LiSc2Ga2 [P4/mbm], -2.4% (100) biaxial strain by DFT-PBE -> average volume per atom 19 A^3/atom
Sn2CO6 [C222] by DFT-r2SCAN -> average volume per atom 16 A^3/atom
Cd2TiSnO6 [R3], -1.6% biaxial strain in the (0001) plane by DFT-r2SCAN -> average volume per atom 12 A^3/atom
AgAu2Sb [R-3m], under 4.5 GPa by PET-OMat-S (machine-learned potential) -> average volume per atom 19 A^3/atom
In3GaN4 [P3m1], +1% biaxial strain in the (0001) plane by CHGNet 0.3.0 (machine-learned potential) -> average volume per atom 15 A^3/atom
Hf3TiAl2C2 [P3m1], -1.5% (10-10) biaxial strain by DFT-PBEsol -> average volume per atom 15 A^3/atom
ordered W0.5Mo0.5Se2 [Pmmn] by PBE+D3(BJ) -> average volume per atom 20 A^3/atom
Hf2VSe6 [P-3m1] by vdW-DF (remark: doubtful) -> average volume per atom 27 A^3/atom
ordered Sn0.5Ge0.125Si0.375 [Pmm2] by GFN1-xTB (tight binding) -> average volume per atom 27 A^3/atom
α′-NaV2O5, under 12 GPa by DFT-PBEsol -> average volume per atom 10 A^3/atom [observed: NaV2O5 (Pmmn) at ambient pressure: volume = 12.12 Å³/atom (diffraction)]
rocksalt carborundum by DFT-PBEsol -> average volume per atom 8 A^3/atom [observed: SiC (24-layer polytype, R3m): volume = 10.37 Å³/atom (diffraction)]
AlGa3B4N4P4 [P-6m2] by PET-OMat-S+D3(BJ) (machine-learned potential) -> average volume per atom 14 A^3/atom